Computed values

formula	symmetry	system	expt.	functional	remark	result
A15 Nb3Ge	-	-	-	PBE	doubtful	mean density of states in a window of roughly ±0.4 eV centred on EF 1.050 states/eV per atom
HfZrSSeTe2	P3m1	superlattice, 2/2 stacking	-	PBE+D3(BJ)	-	mean density of states in a window of roughly ±0.4 eV centred on EF 0.244 states/eV per atom
V4Ga2PN	P-6m2	superlattice, 2/2 stacking	-	PBEsol	-	mean density of states in a window of roughly ±0.4 eV centred on EF 0.825 states/eV per atom
TiRu2Al	P4/mmm	-	-	r²SCAN	doubtful: the average over energy may be far from the value at the Fermi level itself, and can even change the other way	mean density of states in a window of roughly ±0.4 eV centred on EF 0.532 states/eV per atom
Co2NiPtSi4	Pmm2	1 + 1 superlattice	-	WC	doubtful	mean density of states in a window of roughly ±0.4 eV centred on EF 0.450 states/eV per atom
bct In	-	-	plasma energy 10.9 eV (unrestricted Drude plus two-Lorentz fit)	PBE	-	mean density of states in a window of roughly ±0.4 eV centred on EF 0.476 states/eV per atom; directionally averaged bare plasma frequency 10.02 eV; intraband plasma frequency ωp (E ∥ ab) 10.11 eV; ωp ∥ c 9.839 eV; direction-averaged ρλ 7.548 10⁻¹⁶ Ω m²; resistivity–mean free path product in the basal plane 7.380 10⁻¹⁶ Ω m²
InAlGaN2Sb	Cm	superlattice, 1/1 stacking	-	revTPSS	-	mean density of states in a window of roughly ±0.4 eV centred on EF 0.179 states/eV per atom
TiPtSe2Te2	P3m1	1 + 1 superlattice	-	PBE	doubtful	mean density of states in a window of roughly ±0.4 eV centred on EF 0.382 states/eV per atom
Pd2GeSi	Pmc2_1	-	-	PW91	-	mean density of states in a window of roughly ±0.4 eV centred on EF 0.280 states/eV per atom
Hf2Co4SiGe	P4/mmm	superlattice, 1/1 stacking	-	LDA	-	mean density of states in a window of roughly ±0.4 eV centred on EF 0.753 states/eV per atom
ZrTiSi2	Pmn2_1	-	-	PW91	-	mean density of states in a window of roughly ±0.4 eV centred on EF 0.388 states/eV per atom
W2Ta2S3Te3Se2	P3m1	-	-	PBE+rVV10L	-	mean density of states in a window of roughly ±0.4 eV centred on EF 0.494 states/eV per atom